Simulation summary

tetragonal Ba₂CoCuN (P4/mmm), on the lattice of Ba2CoAuN; MS0 (remark: doubtful); net magnetization 0.12 Bohr magnetons per atom
monoclinic Mg₃Al₂SiO₈ (Cm); r2SCAN; mean atomic volume 9.9 Å3/atom
Al2Ge2O7 (P43212); MACE-MPA-0 (machine-learned potential); mean atomic volume 11.1 Å3/atom [experiment: Al2Ge2O7 (C2/c): volume = 11.39 Å³/atom (diffraction)]
monoclinic TiTa₂NbS₈ (P2/m); r2SCAN+D3(BJ); unit cell dimension a 5.848 Å; b 3.374 Å; unit-cell edge length c 11.73 Å; volumetric mass density 5.448 g/cm^3; average distance from each atom to its closest neighbor 2.448 Å; conventional unit cell angle β 90.06 deg
ScIrRh2 (P4/mmm); v2-sregTM; near-Fermi-level density of states (DOS, window half-width ≈ 0.2 eV) 0.918 states/eV per atom; average vF 4.093 10⁵ m/s
hexagonal ZrWN₂ (P6̄), -1% biaxial strain in the (0001) plane; PBEsol; mean atomic volume 11.4 Å3/atom
rhombohedral SnBiSe₃ (R3̄); r2SCAN+D3(BJ); calculated minimum direct band gap 0.279 eV
LaAgSeSO8 (P3m1), -2.4% biaxial strain in the (0001) plane; HSE06; mean atomic volume 15.6 Å3/atom
tetragonal ScInB₂N₄ (P4/mmm); r2SCAN; mean atomic volume 9.7 Å3/atom
trigonal Y₂Hf₃N₄ (P3̄m1); PET-OMat-S (machine-learned potential); C44 99.09 GPa; Voigt-Reuss-Hill Poisson ratio ν_VRH 0.237; vL (polycrystal) 5.730 km/s; speed of sound (shear waves, polycrystal) 3.363 km/s; θD^el 458.6 K
trigonal Li₂SnF₆ (P321), +2% biaxial strain in the (10-10) plane; RS-DDH; calculated VBM–CBM gap 11.08 eV
orthorhombic Cr₂B, +3.6% biaxial strain in the (001) plane, other dimensions held; HSEsol; near-Fermi-level density of states (DOS, window half-width ≈ 0.4 eV) 0.510 states/eV per atom
monoclinic Ti₂PtS₄Se₂ (Cm); r2SCAN+D3(BJ); ΔEf -1.11 eV atom⁻¹
hexagonal Y₃NiLiCuAl₃ (P6̄2c); BEEF-vdW; near-Fermi-level density of states (DOS, window half-width ≈ 0.4 eV) 0.794 states/eV per atom
orthorhombic InGa₂Al₄P₇ (Imm2); PBEsol; calculated VBM–CBM gap 1.33 eV
tetragonal La₂Rh₄CoAs₃ (P4̄m2); r2SCAN; net magnetization 0.22 Bohr magnetons per atom
monoclinic CrWN₂ (Cm); OFR2; net magnetization 0.00 Bohr magnetons per atom
cubic NaSrTiNbO₆ (F4̄3m); DD-PBE0; calculated VBM–CBM gap 3.10 eV
RuTeCl (P-1), P-1 order with 62% unlike pairs; r2SCAN+rVV10 (remark: doubtful: the gap is so narrow that the bands may be inverted); electron effective mass m* 2.90 m₀
cubic perovskite RbTaO₃; rev-vdW-DF2 (remark: doubtful); hole eff. mass (directional harmonic avg.) 1.374 m₀
monoclinic Pt₂Sn₃ (P2₁/m); PBEsol; ΔEf -0.46 eV atom⁻¹
rhombohedral HfTi₃C₂N₂ (R3̄m); LDA; near-Fermi-level density of states (DOS, window half-width ≈ 0.2 eV) 0.328 states/eV per atom
monoclinic CuPbSiP₃ (Cm); r2SCAN; ΔEf -0.02 eV atom⁻¹
orthorhombic Co₂Ni₃Al₃ (Amm2), at 2.5 GPa; PBEsol; near-Fermi-level density of states (DOS, window half-width ≈ 0.2 eV) 0.680 states/eV per atom; spin polarisation near the Fermi level -51.78 %; largest local spin magnetic moment μ_spin 0.727 μB